DFT results

Within LDA, ordered Mg₀.₅Cd₀.₅Se (P3m1, trigonal) is found to have a volume per atom of 27 Å³ per atom.
Within PET-OMAD-S (machine-learned potential), NbWMo5 (Fmm2) (-0.8% uniaxial strain along [001]) is found to have a volume per atom of 16 Å³ per atom.
ordered Sn₀.₅Si₀.₅O₂ (Pc, monoclinic) ((001) plane strained biaxially by +1%) was studied in rigid-ion Morse (force field) (remark: doubtful: it relaxed to a cell whose proportions differ from the given one's by over 8%), where its volume per atom equals 17 Å³ per atom.
Mo3Ni (Pm-3m) was studied in PET-OMat-S (machine-learned potential), where its volume per atom equals 14 Å³ per atom.
Experimentally, Cl4Zr (P2/c) has a volume of 27.82 Å³/atom (diffraction). Cl₄Zr (P2/c, monoclinic) was studied in optB88-vdW, where its volume per atom equals 27 Å³ per atom.
SnCl4 (P2/c) was studied in SevenNet-0+D3(BJ) (machine-learned potential), where its volume per atom equals 27 Å³ per atom.
Within GFN1-xTB (tight binding), Ge4C (I-4m2) is found to have a volume per atom of 19 Å³ per atom.
spinel CoGa₂O₄ was studied in SevenNet-l3i5 (machine-learned potential), where its volume per atom equals 11 Å³ per atom.
Within SevenNet-0+D3(BJ) (machine-learned potential), AlAsInP (P3m1, trigonal) ((0001) plane strained biaxially by -1%) is found to have a volume per atom of 24 Å³ per atom.
Within PBEsol, CGe (P3m1, trigonal) is found to have a volume per atom of 12 Å³ per atom.
In the lab, InAs (F-43m) at ambient pressure shows a volume of 27.79 Å³/atom (diffraction). Within r²SCAN, wurtzite InAs (P63mc) (at 2 GPa) is found to have a volume per atom of 28 Å³ per atom.
In₄NP₃ (R3m, rhombohedral) was studied in GFN1-xTB (tight binding), where its volume per atom equals 24 Å³ per atom.
Experimentally, O2Ti (P42/mnm) at ambient pressure has a volume of 10.41 Å³/atom (diffraction). Within LDA, O₂Ti (P4₁2₁2, tetragonal) (pressure: 6 GPa) is found to have a volume per atom of 11 Å³ per atom.
Within PBEsol, KLiS (P6₃/mmc, hexagonal) is found to have a volume per atom of 22 Å³ per atom.
As measured, Ba2BiO6Sb (Fm-3m) has a volume of 15.79 Å³/atom (diffraction). Within SevenNet-0 (machine-learned potential), cubic Ba₂BiO₆Sb is found to have a volume per atom of 16 Å³ per atom.
Within PET-OMat-S (machine-learned potential), ordered Ge₀.₅Si₅.₅C (R3m, rhombohedral) ((0001) plane strained biaxially by +1.2%) is found to have a volume per atom of 18 Å³ per atom.
Within PBE, O₅SnW (I4mm, tetragonal) (pressure: 3 GPa) is found to have a volume per atom of 18 Å³ per atom.
ordered Sn₀.₂₅Si₀.₇₅Se₂ (P4̄, tetragonal) was studied in PBEsol, where its volume per atom equals 27 Å³ per atom.
Experiment gives MgTe (P63mc) a volume of 33.00 Å³/atom (diffraction). MgTe (Fm3̄m, cubic) (starting from the P3221 structure) was studied in PBE+D3(BJ), where its volume per atom equals 25 Å³ per atom.
In experiments on BaClF (P4/nmm) at ambient pressure, the volume is 23.56 Å³/atom (diffraction). BaClF (F4̄3m, cubic) (pressure: 2 GPa) was studied in PET-MAD-S 1.6 (machine-learned potential), where its volume per atom equals 26 Å³ per atom.
As₂MoV (P3m1, trigonal) was studied in r²SCAN, where its volume per atom equals 16 Å³ per atom.
In the lab, MgO6Pb2Te (Fm-3m) shows a volume of 12.79 Å³/atom (diffraction). Within SevenNet-l3i5 (machine-learned potential), cubic MgO₆Pb₂Te is found to have a volume per atom of 13 Å³ per atom.
Pb₂Si₃ (Cm, monoclinic) was studied in PBEsol, where its volume per atom equals 27 Å³ per atom.
In4GaP5 (Imm2) (+1.5% uniaxial strain along [001]) was studied in PBE, where its volume per atom equals 26 Å³ per atom.
Experiment gives unstrained MnTe (Fm-3m) a volume of 26.73 Å³/atom (diffraction). MnTe (P6₃/mmc, hexagonal) (-2% [112̄0] uniaxial strain) was studied in PBEsol (remark: not the ground state; doubtful), where its volume per atom equals 21 Å³ per atom.
Within r²SCAN, BiK₂NbO₆ (Fm3̄m, cubic) is found to have a volume per atom of 14 Å³ per atom.
In experiments on Cl6Cs2Pt (Fm-3m), the volume is 29.35 Å³/atom (diffraction). vacancy-ordered double perovskite Cl₆Cs₂Pt was studied in optB88-vdW, where its volume per atom equals 29 Å³ per atom.
When O2Sn (P42/mnm) is measured, the volume is 11.91 Å³/atom (diffraction). cassiterite (O₂Sn) was studied in PBEsol, where its volume per atom equals 13 Å³ per atom.
LiNa₂NbO₄ (P6̄m2, hexagonal) was studied in PBE, where its volume per atom equals 13 Å³ per atom.
Within AM05, C₃NTi₄ (R3̄m, rhombohedral) is found to have a volume per atom of 10 Å³ per atom.
Within SevenNet-l3i5 (machine-learned potential), BaHfO₆SrTi (Pmm2, orthorhombic) is found to have a volume per atom of 14 Å³ per atom.
Within PBE+U, Rb4V2O7 (C2/m) is found to have a volume per atom of 21 Å³ per atom.